DFT results

| Compound | Space group | Case | experimental value | Method | Remark | Result |
|---|---|---|---|---|---|---|
| monoclinic CdPbSn₂Te₄ | P2/m | in the unit cell of MgPbSn₂Te₄ | - | r²SCAN | - | DOS within ~0.2 eV of E_F 0.105 states/eV per atom |
| Co2FeGa | P4/mmm | on the lattice of Co2FeAl | - | r2SCAN+rVV10 | - | DOS within ~0.2 eV of E_F 0.387 states/eV per atom; mean magnitude of the group velocity on the Fermi surface 4.027 10⁵ m/s; spin polarization near E_F 2.11 %; largest local magnetic moment (spin contribution) 2.942 μ_B |
| trigonal Al₃PBi₂ | P3m1 | - | - | r2SCAN+D3(BJ)-ATM | - | DOS within ~0.2 eV of E_F 0.024 states/eV per atom |
| monoclinic InGaAs₂ | Cm | ε_biax = +0.75% in the (001) plane | - | MACE-MPA-0 (machine-learned potential) | - | wavenumber of the lowest-lying optical phonon at the Brillouin zone centre (negative if imaginary) 47.12 cm⁻¹ |
| tetragonal NiAu | P4/nmm | 2 GPa | - | LDA | - | calculated band gap E_g 0.00 eV |
| Lu8Si5C | I-4 | - | - | PET-OMat-S (machine-learned potential) | - | wavenumber of the lowest-lying optical phonon at the Brillouin zone centre (negative if imaginary) -28.94 cm⁻¹ |
| InGa2AlO6 | R-3 | -0.75% biaxial strain in the (0001) plane | - | HSE | - | calculated band gap E_g 4.56 eV |
| orthorhombic TaW₃Mo₄ | Pmmm | - | - | r²SCAN | - | unit-cell parameter a 3.180 Å; b-axis lattice constant 4.482 Å; cell length c 8.969 Å; D_calc 14.50 g/cc; mean nearest-neighbour distance 2.733 Å; minimum distance from W to its nearest neighbors 2.715 Å |
| hexagonal AgCuCo₂O₄ | P-6m2 | - | - | optB86b-vdW | doubtful: it includes the strain energy of another functional's geometry | E_form -1.03 eV per atom |
| B3 BeTe | - | +1.5% strain applied along the [001] axis | - | MACE-MPA-0 (machine-learned potential) | - | atomic volume 23.3 Å³ per atom |
| rhombohedral Sb₃Se₂ | R-3m | ε_biax = -2.4% in the (0001) plane | - | LDA | doubtful | E(ε) − E(0) 5.711 meV/atom |
| cubic diamond (C) | - | -1.2% strain applied along the [111] axis | - | MS0 | - | E(ε) − E(0) 3.455 meV/atom; σ_uniaxial (tensile > 0) -15.83 GPa |
| monoclinic RbK₂NaBr₄ | P2/m | - | - | rev-vdW-DF2 | - | hole conductivity effective mass (directional harmonic mean) 1.247 m0 |
| cubic CaTiF₆ | Fm-3m | +2% strain applied along the [110] axis | - | HSE06+BSE | - | ground-state direct-exciton binding energy 3.770 eV; spectral position of the lowest-energy bright exciton 4.490 eV; n(589 nm) with excitonic effects 1.564 |
| tetragonal NaAg₄Br₅ | I4/mmm | (001) in-plane biaxial strain of +1.6%, no out-of-plane cell relaxation | - | HSE | - | calculated minimum direct band gap 3.473 eV; E(ε) − E(0) 2.762 meV/atom; average of the two in-plane principal stresses (tension taken as positive) 1.044 GPa |
| tetragonal Fe₃Zn | P4/mmm | - | - | MACE-MPA-0 (machine-learned potential) | - | atomic volume 12.2 Å³ per atom |
| rhombohedral InAlSb₂ | R3m | (0001) in-plane biaxial strain of +1.5%, no out-of-plane cell relaxation | - | HSE | - | calculated band gap E_g 0.89 eV |
| tetragonal IrRhPt₄Al₆ | I4/mmm | - | - | HSE | - | DOS within ~0.4 eV of E_F 0.239 states/eV per atom; Hill shear modulus 71.05 GPa; Hill Young's modulus E_H 189.1 GPa; single-crystal elastic constant C11 292.2 GPa; single-crystal elastic constant C12 130.2 GPa; single-crystal elastic constant C13 160.3 GPa |
| rhombohedral Sc₂PbTiO₆ | R3 | ε_biax = +1.2% in the (0001) plane | - | r2SCAN+rVV10 | - | E(ε) − E(0) 3.609 meV/atom; average of the two in-plane principal stresses (tension taken as positive) 3.883 GPa |
| CaInAlCl6 | P312 | - | - | HSE | - | electron effective mass 0.86 m0 |
| zinc blende GaSb | F-43m | ε_biax = -2% in the (001) plane | unstrained GaSb (zinc blende, F-43m): highest zone-centre phonon 225.6 cm⁻¹ (Raman scattering) | r²SCAN | without LO-TO splitting | highest Γ-point phonon frequency 230 cm⁻¹ |
| cubic NaRa₂O₆Br | Fm-3m | (001) in-plane biaxial strain of -1.5%, no out-of-plane cell relaxation | - | HSE | - | mean nearest-neighbour distance 2.062 Å; minimum distance from O to its nearest neighbors 1.775 Å; longest O bond length in the first coordination shell 1.781 Å |
| SrH2CaO2BrCl | Cm | - | - | HSE | - | calculated band gap E_g 6.01 eV |
| baddeleyite (ZrO₂) | - | - | volume 11.73 Å³/atom (298 K, diffraction) | rigid-ion Morse (force field) | - | atomic volume 11.8 Å³ per atom |